{"formula": "Al(OH)F2", "sg": "C2/m", "xc": "HSE06", "calculated least direct gap [eV]": 7.33}
{"formula": "trigonal C3TaZr5", "sg": "No. 157", "xc": "r2SCAN", "volume [Å³/atom]": 16.6}
{"formula": "Co5Al3O12", "sg": "Pc", "xc": "r2SCAN", "calculated least direct gap [eV]": 1.39}
{"formula": "tetragonal AlMo2Nb", "sg": "No. 131", "xc": "r2SCAN", "density [g/cm³]": 8.17, "cohesive energy [eV/atom]": 5.58, "states at Fermi level [per eV per atom]": 0.53}
{"formula": "tetragonal B2CCo2Y", "sg": "No. 139", "xc": "r2SCAN", "calculated band gap [eV]": 0.00}
{"formula": "rhombohedral LaLiTe2", "sg": "No. 166", "xc": "r2SCAN", "formation energy [eV/atom]": -1.60}
{"formula": "tetragonal CrO5Re", "sg": "No. 85", "xc": "r²SCAN+U", "formation energy [eV/atom]": -1.81}
{"formula": "hexagonal BIr2Y", "sg": "No. 180", "xc": "PBE", "shear modulus [GPa]": 34.2, "Young's modulus [GPa]": 97}
{"formula": "rhombohedral HoLuS3", "sg": "No. 155", "xc": "r2SCAN", "remark": "4f levels left out", "calculated band gap [eV]": 2.89}
{"formula": "CsLi2BP2", "sg": "I4/mmm", "xc": "r2SCAN", "volume [Å³/atom]": 22.4}
{"formula": "orthorhombic CuLi3O2", "sg": "No. 72", "xc": "r²SCANh", "calculated least direct gap [eV]": 2.96, "density [g/cm³]": 3.55, "energy above competing phases [meV/atom]": 26}
{"formula": "rhombohedral S2SnTl", "sg": "No. 166", "xc": "r2SCAN", "net magnetic moment [μB/atom]": 0.00}
{"formula": "tetragonal BeGeLi2O4", "sg": "No. 82", "xc": "r2SCAN", "density [g/cm³]": 3.56, "energy above competing phases [meV/atom]": 18, "cohesive energy [eV/atom]": 5.13}
{"formula": "Se", "sg": "C2/m", "xc": "r²SCAN+D3", "formation energy [eV/atom]": 0.09, "experimental value": "Se (amorphous): formation enthalpy 1.2 kcal/mol (298 K, glassy)"}
{"formula": "wurtzite beryllium oxide", "sg": "No. 186", "xc": "evGW0 from PBE", "least direct gap by evGW0 [eV]": 11.22, "experimental value": "band gap 10.5 eV (wurtzite, approximate value)"}
{"formula": "rhombohedral Br2CY2", "sg": "No. 166", "xc": "r²SCAN+rVV10", "density [g/cm³]": 4.92, "energy above competing phases [meV/atom]": -38, "cohesive energy [eV/atom]": 5.43}
{"formula": "hexagonal Mg3NSb", "sg": "No. 194", "xc": "r2SCAN", "net magnetic moment [μB/atom]": 0.00}
{"formula": "hexagonal C2CaO6Tl2", "sg": "No. 187", "xc": "HSE06", "calculated band gap [eV]": 3.45}
{"formula": "rhombohedral F12Na2Ni2Rb3", "sg": "No. 160", "xc": "r²SCAN+U", "density [g/cm³]": 3.76}
{"formula": "orthorhombic As2Li2Si", "sg": "No. 19", "case": "start: r²SCAN", "xc": "G₀W₀@r²SCAN", "least direct gap by G0W0 from r2SCAN [eV]": 2.31, "excess of the least direct gap over the band gap by G0W0 from r2SCAN [eV]": 0.00}
{"formula": "rhombohedral potassium yttrium sulfate", "sg": "No. 155", "xc": "HSE06", "volume [Å³/atom]": 15.6}
{"formula": "hexagonal NiSiTi", "sg": "No. 189", "case": "compare: structure", "xc": "RPBE", "volume in RPBE [Å³ per atom]": 13.51, "formation energy in RPBE [eV per atom]": -0.782, "largest moment on an atom in RPBE [μB]": 0.00, "experimental value": "NiSiTi (Pnma): volume 13.19 Å³/atom (diffraction)"}
{"formula": "PdTeS", "sg": "Pc", "xc": "r2SCAN", "formation energy [eV/atom]": -0.30}
{"formula": "cubic Ba3BeS4", "sg": "No. 217", "xc": "HSE06", "volume [Å³/atom]": 25.9}